Relaxed structures from a DFT study of Ni on Nb's site in LiNbO3 (R3c)

They can include metastable forms and reference structures, such as a clean host or a free molecule. Learned potentials proposed many of the starting structures, and made any amorphous part.

A periodic cell (16 Li, 15 Nb, 1 Ni and 48 O atoms, charge +2, net moment 1 μB), relaxed in DD-RSH-CAM with forces of up to 0.17 eV/Å left:
80
Lattice="-5.1376 -8.8986 0 -10.2753 0 0 -5.1376 -2.9662 -9.2559" pbc="T T T"
Li -7.739 -7.422 -9.253
Li -10.314 -2.973 -9.251
Nb -15.383 -5.999 -8.559
Nb -10.26 -5.927 -8.567
Nb -18.045 -10.399 -8.533
Nb -12.891 -10.393 -8.515
O -14.563 -4.547 -7.828
O -6.894 -2.913 -7.792
O -9.39 -10.642 -7.736
O -14.376 -7.287 -7.651
O -9.223 -7.197 -7.674
O -11.876 -6.263 -7.678
O -14.534 -10.601 -7.636
O -17.42 -8.869 -7.635
O -6.703 -6.137 -7.602
O -9.747 -4.413 -7.645
O -11.894 -2.786 -7.64
O -12.173 -8.965 -7.547
Li -10.215 -8.847 -7.205
Li -12.721 -4.579 -7.168
Li -7.875 -4.453 -7.047
Li -15.427 -8.9 -6.946
Ni -5.282 -3.254 -6.906
Nb -12.832 -7.446 -6.229
Nb -7.683 -7.422 -6.247
Nb -10.343 -2.907 -6.235
O -8.303 -5.874 -5.361
O -6.103 -4.393 -5.408
O -16.056 -10.315 -5.322
O -13.851 -8.713 -5.33
O -8.754 -8.687 -5.32
O -16.366 -7.655 -5.334
O -11.199 -7.703 -5.299
O -13.399 -5.884 -5.347
O -11.446 -4.194 -5.348
O -8.741 -3.233 -5.35
O -4.217 -2.565 -5.08
O -5.25 -2 -5.116
Li -10.231 -5.837 -4.829
Li -15.336 -5.921 -4.601
Li -7.99 -1.568 -4.512
Li -7.558 -10.105 -4.433
Nb -15.385 -8.848 -3.908
Nb -7.776 -4.491 -3.895
Nb -10.178 -8.67 -3.799
Nb -12.731 -4.594 -3.819
O -7.075 -2.914 -3.163
O -11.811 -9.147 -3.078
O -4.189 -4.67 -3.124
O -12.293 -2.949 -3.083
O -9.243 -1.271 -3.052
O -6.714 -9.112 -3.005
O -14.779 -7.344 -3.033
O -6.718 -5.726 -3.01
O -9.372 -4.661 -3.013
O -4.08 -1.184 -3.021
O -9.54 -7.258 -2.922
O -11.807 -5.848 -2.943
Li -5.116 -2.971 -2.289
Li -10.291 -2.897 -2.316
Li -12.85 -7.473 -2.232
Li -7.597 -7.404 -2.236
Nb -5.143 -5.921 -1.607
Nb -7.684 -1.517 -1.632
Nb -2.58 -1.458 -1.576
Nb -10.24 -5.916 -1.48
O -13.405 -8.862 -0.788
O -8.352 -8.828 -0.756
O -8.683 -2.829 -0.81
O -11.246 -7.218 -0.67
O -6.158 -7.195 -0.735
O -13.793 -6.166 -0.724
O -10.934 -4.391 -0.704
O -5.729 -4.395 -0.743
O -3.582 -2.766 -0.712
O -11.218 -1.722 -0.748
O -6.078 -1.74 -0.732
O -8.621 -6.094 -0.629
Li -15.421 -8.892 -0.288
Li -7.649 -4.409 -0.027

A periodic cell (16 Li, 15 Nb, 1 Ni and 48 O atoms, charge -1, net moment 4 μB), relaxed in DD-RSH-CAM with forces of up to 0.15 eV/Å left:
80
Lattice="-5.1376 -8.8986 0 -10.2753 0 0 -5.1376 -2.9662 -9.2559" pbc="T T T"
Li -15.424 -11.805 -9.251
Li -7.705 -7.415 -9.241
Li -5.141 -2.96 -9.161
Nb -18.007 -10.385 -8.518
Nb -12.82 -10.416 -8.525
Nb -15.399 -5.929 -8.526
Nb -10.276 -5.913 -8.537
O -14.462 -10.626 -7.662
O -17.377 -8.863 -7.653
O -12.201 -8.893 -7.654
O -14.391 -7.244 -7.665
O -9.247 -7.219 -7.677
O -11.88 -6.197 -7.654
O -9.662 -4.416 -7.656
O -11.819 -2.769 -7.675
O -9.315 -10.629 -7.609
O -6.745 -6.178 -7.645
O -14.791 -4.445 -7.644
O -6.676 -2.779 -7.649
Li -10.192 -8.873 -7.032
Li -15.426 -8.92 -6.941
Li -12.896 -4.375 -6.874
Li -7.589 -4.422 -6.868
Ni -5.124 -3.074 -6.34
Nb -12.853 -7.443 -6.235
Nb -7.724 -7.411 -6.222
Nb -10.274 -2.961 -6.224
O -13.875 -8.733 -5.363
O -8.758 -8.728 -5.377
O -11.225 -7.762 -5.356
O -11.281 -4.256 -5.367
O -10.997 -10.467 -5.26
O -16.043 -10.347 -5.349
O -16.375 -7.656 -5.332
O -13.432 -5.964 -5.326
O -8.34 -5.921 -5.343
O -6.196 -4.294 -5.328
O -13.789 -3.292 -5.325
O -8.672 -3.188 -5.327
Li -5.149 -5.873 -4.684
Li -2.671 -1.546 -4.729
Li -7.802 -1.495 -4.595
Li -10.272 -5.802 -4.538
Nb -12.898 -4.372 -3.965
Nb -7.593 -4.423 -3.959
Nb -15.429 -8.883 -3.907
Nb -10.26 -8.845 -3.876
O -11.792 -5.698 -3.072
O -4.141 -1.294 -3.056
O -11.881 -9.096 -2.993
O -6.757 -9.114 -3.011
O -14.795 -7.388 -3.027
O -9.617 -7.375 -3.014
O -6.683 -5.747 -3.006
O -9.284 -4.688 -3.049
O -4.184 -4.7 -3.007
O -12.233 -2.906 -3.026
O -7.074 -2.903 -3.024
O -9.253 -1.284 -3.048
Li -10.234 -2.994 -2.368
Li -7.695 -7.373 -2.252
Li -12.8 -7.328 -2.309
Li -5.125 -2.956 -2.304
Nb -10.275 -5.871 -1.62
Nb -5.146 -5.93 -1.596
Nb -7.713 -1.461 -1.591
Nb -2.551 -1.482 -1.6
O -13.468 -8.863 -0.697
O -8.318 -8.859 -0.725
O -11.3 -7.178 -0.742
O -6.154 -7.229 -0.718
O -13.807 -6.173 -0.698
O -8.665 -6.154 -0.705
O -10.895 -4.371 -0.722
O -5.747 -4.412 -0.719
O -8.719 -2.759 -0.724
O -3.592 -2.763 -0.733
O -11.238 -1.698 -0.687
O -6.095 -1.711 -0.7
Li -7.705 -4.474 -0.013

A periodic cell (16 Li, 15 Nb, 1 Ni and 48 O atoms, charge -3, net moment 2 μB), relaxed in DD-RSH-CAM with forces of up to 0.14 eV/Å left:
80
Lattice="-5.1376 -8.8986 0 -10.2753 0 0 -5.1376 -2.9662 -9.2559" pbc="T T T"
Li -5.139 -2.962 -9.099
Nb -17.981 -10.367 -8.55
Nb -12.856 -10.383 -8.55
Nb -15.401 -5.939 -8.549
Nb -10.274 -5.931 -8.516
O -14.496 -10.6 -7.672
O -9.293 -10.566 -7.707
O -17.341 -8.845 -7.67
O -12.241 -8.849 -7.67
O -14.405 -7.255 -7.666
O -6.768 -6.18 -7.674
O -14.782 -4.465 -7.705
O -11.819 -2.77 -7.668
O -6.752 -2.761 -7.707
O -9.289 -7.235 -7.644
O -11.898 -6.142 -7.648
O -9.642 -4.426 -7.645
Li -15.413 -8.901 -6.983
Li -10.316 -9.044 -6.909
Li -7.554 -4.421 -6.911
Li -12.94 -4.343 -6.909
Ni -5.137 -2.966 -6.34
Nb -12.847 -7.408 -6.225
Nb -7.713 -7.419 -6.225
Nb -10.27 -2.968 -6.224
O -8.351 -5.931 -5.351
O -11.24 -4.269 -5.351
O -16.038 -10.345 -5.342
O -10.892 -10.224 -5.289
O -13.851 -8.719 -5.343
O -8.671 -8.723 -5.335
O -16.356 -7.635 -5.334
O -11.241 -7.6 -5.342
O -13.495 -5.928 -5.336
O -6.253 -4.323 -5.291
O -13.683 -3.252 -5.289
O -8.665 -3.147 -5.328
Li -12.785 -10.393 -4.702
Li -5.155 -5.871 -4.696
Li -12.885 -1.525 -4.697
Li -10.271 -5.932 -4.565
Nb -10.331 -9.017 -3.98
Nb -7.576 -4.432 -3.98
Nb -12.92 -4.34 -3.98
Nb -15.412 -8.897 -3.908
O -9.678 -7.384 -3.074
O -11.83 -5.721 -3.07
O -9.317 -4.697 -3.077
O -11.928 -9.122 -2.988
O -6.757 -9.109 -3.022
O -14.781 -7.397 -3.019
O -6.69 -5.766 -2.987
O -4.21 -4.676 -3.004
O -12.211 -2.91 -2.99
O -7.077 -2.92 -2.997
O -9.291 -1.298 -3.017
O -4.13 -1.311 -2.999
Li -7.79 -7.39 -2.352
Li -10.252 -3.054 -2.353
Li -12.782 -7.352 -2.348
Li -5.136 -2.968 -2.329
Nb -10.278 -5.932 -1.736
Nb -5.147 -5.932 -1.596
Nb -7.707 -1.475 -1.596
Nb -2.566 -1.486 -1.595
O -11.307 -7.212 -0.768
O -8.657 -6.188 -0.763
O -10.864 -4.402 -0.767
O -13.466 -8.877 -0.699
O -8.346 -8.866 -0.731
O -6.132 -7.225 -0.704
O -13.784 -6.14 -0.727
O -5.756 -4.415 -0.704
O -8.705 -2.792 -0.729
O -3.578 -2.778 -0.705
O -11.237 -1.698 -0.697
O -6.089 -1.708 -0.698
Li -10.3 -8.835 -0.047
Li -12.777 -4.457 -0.046
Li -7.745 -4.499 -0.048

A periodic cell (16 Li, 15 Nb, 1 Ni and 48 O atoms, charge -4, net moment 3 μB), relaxed in DD-RSH-CAM with forces of up to 0.14 eV/Å left:
80
Lattice="-5.1376 -8.8986 0 -10.2753 0 0 -5.1376 -2.9662 -9.2559" pbc="T T T"
Li -5.143 -2.95 -9.091
Nb -17.979 -10.359 -8.55
Nb -12.84 -10.422 -8.593
Nb -10.256 -5.975 -8.58
Nb -15.404 -5.936 -8.552
O -14.5 -10.593 -7.655
O -9.294 -10.56 -7.706
O -17.332 -8.848 -7.663
O -14.421 -7.25 -7.663
O -6.769 -6.175 -7.673
O -14.775 -4.464 -7.707
O -11.834 -2.768 -7.667
O -6.745 -2.779 -7.699
O -12.282 -8.864 -7.624
O -9.274 -7.247 -7.645
O -11.903 -6.139 -7.632
O -9.681 -4.433 -7.609
Li -15.393 -8.91 -6.979
Li -10.34 -9.059 -6.919
Li -7.568 -4.427 -6.918
Li -12.931 -4.342 -6.921
Nb -12.8 -7.393 -6.279
Nb -10.232 -2.986 -6.273
Ni -5.144 -2.968 -6.337
Nb -7.724 -7.42 -6.225
O -16.035 -10.344 -5.335
O -10.9 -10.22 -5.288
O -13.863 -8.663 -5.297
O -8.669 -8.73 -5.331
O -16.368 -7.626 -5.335
O -11.224 -7.599 -5.34
O -13.493 -5.913 -5.325
O -8.358 -5.932 -5.35
O -6.25 -4.337 -5.287
O -11.244 -4.223 -5.308
O -13.7 -3.236 -5.289
O -8.646 -3.147 -5.329
Li -12.793 -10.371 -4.728
Li -5.148 -5.893 -4.708
Li -12.864 -1.537 -4.708
Li -10.276 -5.914 -4.568
Nb -10.334 -9.012 -3.977
Nb -15.389 -8.936 -3.967
Nb -12.921 -4.376 -4.034
Nb -7.576 -4.427 -3.975
O -9.672 -7.384 -3.07
O -11.825 -5.735 -3.062
O -9.319 -4.692 -3.077
O -11.933 -9.115 -2.988
O -6.763 -9.111 -3.01
O -14.828 -7.415 -2.971
O -6.706 -5.763 -2.982
O -4.215 -4.668 -2.984
O -12.251 -2.927 -2.958
O -7.065 -2.921 -2.992
O -9.28 -1.315 -3.019
O -4.147 -1.305 -2.995
Li -12.796 -7.359 -2.358
Li -10.275 -3.065 -2.371
Li -7.779 -7.4 -2.346
Li -5.117 -2.972 -2.317
Nb -10.285 -5.935 -1.733
Nb -2.519 -1.474 -1.653
Nb -5.106 -5.942 -1.65
Nb -7.716 -1.475 -1.597
O -11.3 -7.221 -0.762
O -8.669 -6.172 -0.762
O -10.873 -4.402 -0.766
O -13.474 -8.88 -0.697
O -8.347 -8.853 -0.721
O -13.763 -6.144 -0.726
O -5.754 -4.404 -0.683
O -8.699 -2.801 -0.726
O -3.587 -2.723 -0.666
O -11.217 -1.698 -0.697
O -6.101 -1.695 -0.699
O -6.146 -7.171 -0.646
Li -7.723 -4.516 -0.055
Li -12.783 -4.434 -0.065
Li -10.284 -8.852 -0.047

A periodic cell (16 Li, 15 Nb, 1 Ni and 48 O atoms, charge -5, net moment 2 μB), relaxed in DD-RSH-CAM with forces of up to 0.12 eV/Å left:
80
Lattice="-5.1376 -8.8986 0 -10.2753 0 0 -5.1376 -2.9662 -9.2559" pbc="T T T"
Li -5.141 -2.95 -9.071
Nb -12.818 -10.447 -8.635
Nb -10.237 -5.996 -8.631
Nb -15.409 -5.937 -8.55
Nb -17.984 -10.352 -8.544
O -14.504 -10.613 -7.656
O -9.302 -10.554 -7.702
O -17.328 -8.852 -7.652
O -14.44 -7.252 -7.658
O -9.253 -7.251 -7.654
O -11.912 -6.165 -7.65
O -6.769 -6.159 -7.662
O -14.77 -4.466 -7.704
O -11.864 -2.773 -7.655
O -6.733 -2.788 -7.692
O -12.296 -8.873 -7.595
O -9.716 -4.436 -7.584
Li -15.376 -8.935 -6.983
Li -10.36 -9.074 -6.908
Li -12.93 -4.37 -6.922
Li -7.564 -4.415 -6.894
Nb -12.766 -7.397 -6.323
Nb -10.202 -2.989 -6.317
Ni -5.151 -2.964 -6.331
Nb -7.736 -7.413 -6.221
O -13.477 -5.877 -5.356
O -16.029 -10.321 -5.346
O -10.92 -10.213 -5.278
O -8.673 -8.732 -5.33
O -13.868 -8.633 -5.276
O -16.379 -7.607 -5.332
O -11.209 -7.594 -5.337
O -8.374 -5.93 -5.346
O -6.247 -4.355 -5.274
O -11.257 -4.189 -5.271
O -13.717 -3.204 -5.271
O -8.629 -3.155 -5.332
Li -12.802 -10.359 -4.738
Li -15.403 -5.896 -4.724
Li -12.835 -1.537 -4.711
Li -10.287 -5.896 -4.546
Nb -12.906 -4.39 -4.091
Nb -15.374 -8.957 -4.015
Nb -10.341 -9.009 -3.972
Nb -7.58 -4.42 -3.967
O -9.671 -7.385 -3.057
O -9.324 -4.689 -3.07
O -11.935 -9.099 -2.982
O -6.775 -9.135 -3.02
O -14.86 -7.419 -2.95
O -6.738 -5.764 -2.969
O -11.819 -5.742 -3.044
O -4.224 -4.693 -2.999
O -7.053 -2.922 -2.994
O -9.264 -1.321 -3.026
O -4.168 -1.306 -2.994
O -12.271 -2.937 -2.935
Li -10.292 -3.075 -2.373
Li -12.802 -7.35 -2.348
Li -7.779 -7.42 -2.332
Li -5.092 -2.998 -2.312
Nb -10.293 -5.936 -1.728
Nb -5.079 -5.948 -1.698
Nb -2.488 -1.475 -1.699
Nb -7.726 -1.472 -1.596
O -10.883 -4.404 -0.757
O -13.487 -8.884 -0.693
O -8.336 -8.833 -0.731
O -11.294 -7.225 -0.744
O -13.754 -6.151 -0.728
O -8.684 -6.153 -0.749
O -5.745 -4.387 -0.697
O -8.696 -2.802 -0.725
O -11.208 -1.7 -0.697
O -6.113 -1.677 -0.696
O -6.153 -7.146 -0.624
O -3.599 -2.696 -0.647
Li -7.69 -4.527 -0.052
Li -12.794 -4.422 -0.072
Li -10.256 -8.855 -0.045

A periodic cell (16 Li, 15 Nb, 1 Ni and 48 O atoms, charge +1, net moment 2 μB), relaxed in DD-RSH-CAM with forces of up to 0.19 eV/Å left:
80
Lattice="-5.1376 -8.8986 0 -10.2753 0 0 -5.1376 -2.9662 -9.2559" pbc="T T T"
Nb -10.258 -5.921 -8.56
Nb -18.008 -10.353 -8.529
Nb -12.817 -10.403 -8.519
Nb -15.391 -5.886 -8.518
O -9.333 -10.524 -7.718
O -17.357 -8.822 -7.65
O -9.223 -7.191 -7.677
O -11.875 -6.207 -7.671
O -9.699 -4.406 -7.66
O -6.667 -2.819 -7.656
O -14.45 -10.637 -7.644
O -12.203 -8.91 -7.619
O -14.377 -7.195 -7.648
O -6.721 -6.111 -7.621
O -14.764 -4.363 -7.645
O -11.865 -2.763 -7.648
Li -10.2 -8.817 -7.067
Li -12.779 -4.528 -7.071
Li -15.407 -8.89 -6.961
Li -7.753 -4.414 -6.965
Ni -5.175 -2.99 -6.535
Nb -12.85 -7.433 -6.231
Nb -7.678 -7.413 -6.237
Nb -10.306 -2.94 -6.234
O -10.997 -10.556 -5.376
O -16.04 -10.327 -5.355
O -13.864 -8.711 -5.354
O -8.744 -8.685 -5.367
O -11.407 -4.216 -5.371
O -13.964 -3.083 -5.363
O -11.21 -7.72 -5.349
O -16.361 -7.643 -5.33
O -13.423 -5.905 -5.345
O -8.284 -5.868 -5.344
O -6.153 -4.391 -5.319
O -8.721 -3.237 -5.323
Li -10.258 -5.901 -4.669
Li -7.714 -10.306 -4.635
Li -15.362 -5.946 -4.611
Li -7.799 -1.54 -4.623
Nb -15.411 -8.895 -3.907
Nb -10.234 -8.82 -3.889
Nb -12.805 -4.519 -3.879
Nb -7.765 -4.492 -3.863
O -11.87 -9.147 -3.059
O -4.22 -4.684 -3.094
O -7.078 -2.953 -3.085
O -4.13 -1.308 -3.102
O -6.763 -9.14 -3.038
O -14.802 -7.382 -3.032
O -9.626 -7.373 -2.984
O -11.834 -5.773 -2.996
O -6.744 -5.752 -2.979
O -9.388 -4.697 -3.002
O -12.253 -2.959 -3.047
O -9.259 -1.293 -3.046
Li -12.846 -7.443 -2.295
Li -7.665 -7.433 -2.281
Li -5.128 -2.971 -2.35
Li -10.278 -2.948 -2.32
Nb -5.138 -5.924 -1.601
Nb -7.695 -1.468 -1.617
Nb -2.561 -1.487 -1.612
Nb -10.262 -5.912 -1.51
O -8.307 -8.871 -0.721
O -13.432 -8.847 -0.748
O -11.266 -7.221 -0.707
O -6.147 -7.218 -0.715
O -8.643 -6.153 -0.651
O -13.781 -6.143 -0.739
O -10.886 -4.401 -0.667
O -5.742 -4.41 -0.726
O -3.584 -2.771 -0.739
O -8.71 -2.748 -0.714
O -11.225 -1.722 -0.725
O -6.084 -1.713 -0.726
Li -15.391 -8.87 -0.032
Li -10.277 -8.89 -0.011
Li -7.686 -4.422 -0.006
Li -2.563 -4.431 -0.003

A periodic cell (16 Li, 15 Nb, 1 Ni and 48 O atoms, charge +1, net moment 6 μB), relaxed in DD-RSH-CAM with forces of up to 0.16 eV/Å left:
80
Lattice="-5.1376 -8.8986 0 -10.2753 0 0 -5.1376 -2.9662 -9.2559" pbc="T T T"
Nb -10.27 -5.924 -8.569
Nb -18.007 -10.372 -8.528
Nb -12.831 -10.408 -8.526
Nb -15.39 -5.902 -8.522
O -14.471 -10.638 -7.654
O -9.358 -10.576 -7.673
O -17.378 -8.845 -7.651
O -14.382 -7.215 -7.656
O -9.229 -7.191 -7.679
O -11.881 -6.214 -7.678
O -14.752 -4.393 -7.671
O -9.712 -4.407 -7.667
O -6.701 -2.819 -7.661
O -12.206 -8.91 -7.631
O -6.729 -6.118 -7.621
O -11.88 -2.769 -7.642
Li -10.201 -8.814 -7.077
Li -12.776 -4.543 -7.072
Li -15.416 -8.897 -6.959
Li -7.791 -4.423 -7.006
Ni -5.13 -2.954 -6.525
Nb -12.852 -7.44 -6.237
Nb -7.683 -7.408 -6.235
Nb -10.297 -2.939 -6.238
O -16.035 -10.334 -5.352
O -13.869 -8.714 -5.357
O -8.741 -8.671 -5.36
O -13.411 -5.909 -5.352
O -8.273 -5.849 -5.355
O -11.375 -4.225 -5.368
O -8.689 -3.235 -5.35
O -10.987 -10.471 -5.314
O -11.213 -7.722 -5.349
O -16.36 -7.645 -5.338
O -6.018 -4.274 -5.304
O -13.865 -3.092 -5.317
Li -10.258 -5.913 -4.668
Li -7.714 -10.299 -4.607
Li -15.338 -5.947 -4.622
Li -7.782 -1.533 -4.613
Nb -15.407 -8.894 -3.913
Nb -10.256 -8.831 -3.88
Nb -12.795 -4.501 -3.883
Nb -7.777 -4.476 -3.871
O -4.21 -4.681 -3.098
O -7.084 -2.942 -3.086
O -4.128 -1.303 -3.091
O -11.877 -9.131 -3.026
O -6.758 -9.145 -3.042
O -14.806 -7.375 -3.038
O -9.638 -7.364 -2.993
O -11.831 -5.775 -2.994
O -6.738 -5.744 -3.011
O -9.38 -4.679 -3.008
O -12.236 -2.958 -3.025
O -9.252 -1.29 -3.048
Li -12.853 -7.436 -2.275
Li -7.67 -7.429 -2.289
Li -5.129 -2.969 -2.348
Li -10.279 -2.94 -2.302
Nb -5.147 -5.93 -1.607
Nb -7.701 -1.47 -1.609
Nb -2.568 -1.486 -1.609
Nb -10.275 -5.929 -1.523
O -13.447 -8.855 -0.731
O -8.313 -8.867 -0.731
O -11.287 -7.227 -0.687
O -6.153 -7.22 -0.725
O -13.801 -6.162 -0.723
O -8.652 -6.156 -0.672
O -10.896 -4.414 -0.674
O -5.747 -4.415 -0.735
O -8.717 -2.764 -0.734
O -3.591 -2.773 -0.737
O -11.231 -1.727 -0.724
O -6.09 -1.719 -0.726
Li -15.412 -8.882 -0.041
Li -10.284 -8.894 -0.01
Li -7.693 -4.43 -0.008
Li -2.575 -4.442 -0.005

A periodic cell (16 Li, 15 Nb, 1 Ni and 48 O atoms, charge -2, net moment 3 μB), relaxed in DD-RSH-CAM with forces of up to 0.13 eV/Å left:
80
Lattice="-5.1376 -8.8986 0 -10.2753 0 0 -5.1376 -2.9662 -9.2559" pbc="T T T"
Li -5.13 -2.952 -9.113
Nb -17.991 -10.375 -8.539
Nb -12.833 -10.395 -8.534
Nb -15.402 -5.911 -8.534
Nb -10.273 -5.93 -8.523
O -14.475 -10.611 -7.67
O -17.352 -8.853 -7.669
O -12.241 -8.852 -7.676
O -14.406 -7.232 -7.667
O -9.282 -7.233 -7.652
O -6.766 -6.177 -7.677
O -11.897 -6.149 -7.655
O -11.817 -2.768 -7.678
O -9.294 -10.618 -7.647
O -14.829 -4.429 -7.638
O -9.646 -4.426 -7.649
O -6.7 -2.739 -7.636
Li -15.411 -8.899 -6.982
Li -10.299 -9.025 -6.916
Li -12.925 -4.354 -6.911
Li -7.573 -4.42 -6.914
Ni -5.133 -2.959 -6.252
Nb -12.848 -7.411 -6.231
Nb -7.711 -7.419 -6.229
Nb -10.273 -2.963 -6.229
O -16.039 -10.342 -5.353
O -13.855 -8.718 -5.354
O -11.239 -7.637 -5.352
O -8.328 -5.914 -5.358
O -11.277 -4.251 -5.364
O -10.854 -10.306 -5.32
O -8.68 -8.718 -5.342
O -16.356 -7.634 -5.342
O -13.485 -5.925 -5.34
O -6.206 -4.256 -5.316
O -13.772 -3.245 -5.319
O -8.671 -3.162 -5.328
Li -12.78 -10.398 -4.716
Li -5.149 -5.872 -4.715
Li -12.889 -1.526 -4.722
Li -10.269 -5.925 -4.584
Nb -10.309 -8.994 -3.967
Nb -12.911 -4.371 -3.967
Nb -7.597 -4.431 -3.974
Nb -15.412 -8.897 -3.913
O -9.69 -7.407 -3.075
O -11.843 -5.705 -3.075
O -9.307 -4.708 -3.077
O -11.923 -9.142 -3.021
O -6.756 -9.115 -3.026
O -14.787 -7.395 -3.022
O -6.689 -5.761 -3.012
O -4.205 -4.68 -3.009
O -12.226 -2.911 -3.019
O -7.09 -2.933 -2.998
O -9.288 -1.297 -3.022
O -4.134 -1.304 -3.002
Li -7.772 -7.402 -2.361
Li -10.25 -3.036 -2.37
Li -12.789 -7.364 -2.349
Li -5.138 -2.968 -2.321
Nb -10.271 -5.92 -1.687
Nb -5.15 -5.936 -1.598
Nb -7.711 -1.472 -1.599
Nb -2.562 -1.485 -1.601
O -11.309 -7.207 -0.768
O -8.663 -6.185 -0.752
O -10.869 -4.407 -0.757
O -13.469 -8.872 -0.7
O -8.32 -8.869 -0.715
O -6.136 -7.23 -0.701
O -13.8 -6.155 -0.71
O -5.756 -4.419 -0.714
O -8.715 -2.772 -0.713
O -3.577 -2.774 -0.714
O -11.232 -1.701 -0.695
O -6.093 -1.708 -0.708
Li -10.294 -8.843 -0.051
Li -12.796 -4.454 -0.038
Li -7.736 -4.481 -0.042

A periodic cell (16 Li, 16 Nb and 48 O atoms), relaxed in DD-RSH-CAM:
80
Lattice="-5.1376 -8.8986 0 -10.2753 0 0 -5.1376 -2.9662 -9.2559" pbc="T T T"
Li -15.411 -11.855 -9.253
Li -12.843 -7.416 -9.252
Li -7.708 -7.408 -9.246
Nb -17.979 -10.377 -8.54
Nb -12.837 -10.377 -8.541
Nb -15.407 -5.927 -8.543
Nb -10.272 -5.927 -8.542
O -14.462 -10.62 -7.671
O -9.323 -10.619 -7.665
O -17.368 -8.862 -7.664
O -12.231 -8.862 -7.664
O -14.398 -7.219 -7.666
O -9.26 -7.218 -7.669
O -11.894 -6.168 -7.666
O -6.757 -6.172 -7.671
O -14.801 -4.413 -7.662
O -9.663 -4.412 -7.665
O -11.832 -2.772 -7.665
O -6.695 -2.771 -7.663
Li -7.702 -4.45 -6.952
Li -15.407 -8.892 -6.938
Li -10.273 -8.886 -6.932
Li -12.841 -4.448 -6.943
Nb -12.843 -7.408 -6.228
Nb -7.706 -7.41 -6.23
Nb -10.273 -2.961 -6.228
Nb -5.137 -2.96 -6.227
O -16.02 -10.34 -5.357
O -10.884 -10.342 -5.352
O -13.858 -8.699 -5.354
O -8.722 -8.701 -5.355
O -13.456 -5.894 -5.355
O -8.309 -5.892 -5.361
O -11.286 -4.253 -5.351
O -6.15 -4.253 -5.352
O -16.363 -7.646 -5.348
O -11.225 -7.647 -5.347
O -13.797 -3.196 -5.345
O -8.658 -3.192 -5.344
Li -12.847 -10.373 -4.628
Li -7.705 -10.366 -4.628
Li -15.408 -5.933 -4.633
Li -10.272 -5.899 -4.603
Nb -15.408 -8.895 -3.917
Nb -10.271 -8.896 -3.916
Nb -12.843 -4.443 -3.912
Nb -7.699 -4.446 -3.914
O -9.331 -4.695 -3.054
O -11.893 -9.138 -3.041
O -6.756 -9.142 -3.043
O -14.807 -7.378 -3.038
O -9.664 -7.382 -3.033
O -11.835 -5.739 -3.036
O -6.696 -5.737 -3.033
O -4.189 -4.687 -3.035
O -12.231 -2.934 -3.034
O -7.096 -2.934 -3.032
O -9.258 -1.286 -3.04
O -4.123 -1.284 -3.036
Li -12.825 -7.409 -2.303
Li -7.71 -7.411 -2.304
Li -10.258 -2.969 -2.326
Li -5.129 -2.954 -2.302
Nb -10.276 -5.93 -1.601
Nb -5.137 -5.928 -1.599
Nb -7.705 -1.479 -1.602
Nb -2.565 -1.48 -1.602
O -13.453 -8.862 -0.727
O -8.312 -8.862 -0.729
O -11.287 -7.222 -0.731
O -6.15 -7.22 -0.726
O -13.794 -6.167 -0.72
O -8.658 -6.167 -0.721
O -10.881 -4.415 -0.724
O -5.747 -4.413 -0.721
O -8.721 -2.77 -0.73
O -3.586 -2.768 -0.729
O -11.223 -1.716 -0.717
O -6.086 -1.716 -0.721
Li -15.408 -8.899 -0.009

A periodic cell (16 Li, 15 Nb, 1 Ni and 48 O atoms, charge +3), relaxed in HSE06 with forces of up to 0.15 eV/Å left:
80
Lattice="-5.1376 -8.8986 0 -10.2753 0 0 -5.1376 -2.9662 -9.2559" pbc="T T T"
Li -12.813 -7.348 -9.241
Li -10.243 -2.981 -9.236
Nb -17.995 -10.387 -8.557
Nb -15.456 -5.965 -8.58
Nb -10.279 -5.904 -8.579
Nb -12.816 -10.37 -8.548
O -14.658 -4.311 -7.843
O -9.451 -10.595 -7.705
O -9.223 -7.177 -7.672
O -11.885 -6.213 -7.661
O -9.704 -4.392 -7.653
O -6.625 -2.864 -7.697
O -14.444 -10.638 -7.649
O -17.413 -8.856 -7.647
O -12.175 -8.922 -7.599
O -14.403 -7.198 -7.648
O -6.717 -6.047 -7.57
O -11.909 -2.773 -7.625
Li -10.228 -8.772 -7.098
Li -12.764 -4.552 -7.044
Li -7.8 -4.416 -7.039
Li -15.425 -8.894 -6.939
Ni -5.076 -3.055 -6.831
Nb -12.866 -7.438 -6.225
Nb -7.718 -7.407 -6.229
Nb -10.298 -2.923 -6.233
O -16.066 -10.322 -5.361
O -13.87 -8.731 -5.355
O -8.795 -8.703 -5.356
O -16.373 -7.62 -5.35
O -11.381 -4.232 -5.365
O -5.787 -4.068 -5.393
O -3.842 -3.064 -5.37
O -11.201 -7.716 -5.334
O -13.428 -5.89 -5.34
O -8.305 -5.839 -5.334
O -8.663 -3.211 -5.338
Li -10.309 -5.894 -4.962
O -5.143 -2.937 -4.839
Li -7.721 -10.288 -4.581
Li -15.342 -5.965 -4.577
Li -7.945 -1.493 -4.491
Nb -15.443 -8.868 -3.911
Nb -10.2 -8.698 -3.815
Nb -12.77 -4.552 -3.85
Nb -7.865 -4.446 -3.843
O -11.864 -9.133 -3.116
O -6.716 -5.692 -3.076
O -4.188 -4.691 -3.055
O -12.263 -2.937 -3.089
O -7.12 -2.897 -3.087
O -4.138 -1.256 -3.082
O -6.794 -9.109 -3.04
O -14.81 -7.355 -3.042
O -9.289 -1.275 -3.035
O -9.55 -7.282 -2.902
O -11.822 -5.816 -2.943
O -9.416 -4.6 -2.919
Li -5.144 -2.945 -2.433
Li -10.348 -2.849 -2.354
Li -12.914 -7.472 -2.317
Li -7.596 -7.404 -2.297
Nb -5.15 -5.886 -1.611
Nb -7.693 -1.484 -1.613
Nb -2.608 -1.48 -1.613
Nb -10.276 -5.916 -1.471
O -13.439 -8.811 -0.791
O -6.191 -7.219 -0.77
O -11.227 -1.735 -0.775
O -8.333 -8.869 -0.695
O -13.817 -6.142 -0.695
O -5.792 -4.392 -0.727
O -8.701 -2.758 -0.705
O -3.596 -2.799 -0.745
O -6.069 -1.675 -0.721
O -11.26 -7.239 -0.633
O -8.648 -6.104 -0.599
O -10.967 -4.396 -0.622
Li -15.41 -8.92 -0.306
Li -2.677 -4.465 -0.026
